{"compound": "BN", "space_group": "F-43m", "system": "at 3 GPa", "method": "MS2", "volume [Å³/atom]": 5.8, "experiment": "BN (F-43m) at ambient pressure: volume = 5.91 Å³/atom (diffraction)"}
{"compound": "PbZn2PSb", "space_group": "P4mm", "system": "at 1 GPa", "method": "DFT (PBE)", "volume [Å³/atom]": 25.4}
{"compound": "PtCu₆", "space_group": "R3̄m", "system": "under 2.5 GPa", "method": "GFN1-xTB (tight binding)", "volume [Å³/atom]": 14.1}
{"compound": "TaSbO₅", "space_group": "Cmmm", "method": "revPBE", "volume [Å³/atom]": 14.3}
{"compound": "TaNbP2", "space_group": "Fmm2", "method": "DFT (PBEsol)", "volume [Å³/atom]": 15.6}
{"compound": "Cs2AuInCl6", "space_group": "Pmn21", "system": "at 4 GPa", "method": "DFT (PBE)", "volume [Å³/atom]": 27.1}
{"compound": "KI", "space_group": "Fm-3m", "system": "-0.5% uniaxial strain along [110]", "method": "PET-MAD-S 1.6 (machine-learned potential)", "volume [Å³/atom]": 44.2, "experiment": "unstrained KI (Fm-3m): volume = 44.09 Å³/atom (diffraction)"}
{"compound": "WTiO4", "space_group": "Cmmm", "method": "PET-OMAD-S (machine-learned potential)", "volume [Å³/atom]": 10.7}
{"compound": "B1 indium monophosphide", "method": "DFT-LDA", "volume [Å³/atom]": 19.8, "experiment": "InP (F-43m): volume = 25.03 Å³/atom (diffraction)"}
{"compound": "orthorhombic NaO₄Cl", "method": "DFT (PBEsol)", "volume [Å³/atom]": 13.7, "experiment": "volume = 13.58 Å³/atom (diffraction)"}
{"compound": "CdZn₃O₄", "space_group": "P4/mmm", "method": "DFT (PBEsol)", "volume [Å³/atom]": 10.6}
{"compound": "Li₂CdZnF₆", "space_group": "R3", "system": "(112̄0) in-plane biaxial strain of -0.5%", "method": "SevenNet-l3i5 (machine-learned potential)", "volume [Å³/atom]": 11.7}